Benchmark for SrIBr (Pnma)

Band gap. In the lab it is 5.7 eV (optical gap, 78 K). Calculations give 4.48 eV with HSE06+D3, 4.57 eV with HSE06, 4.13 eV with r2SCAN, 3.62 eV with optB88-vdW, 3.57 eV with rev-vdW-DF2, 4.13 eV with r2SCAN+D3(BJ), 3.48 eV with vdW-DF3-opt2, 4.02 eV with r2SCAN+rVV10, 3.55 eV with optB86b-vdW, 4.73 eV with r2SCANh, 3.43 eV with PBEsol and 5.95 eV with mTASK.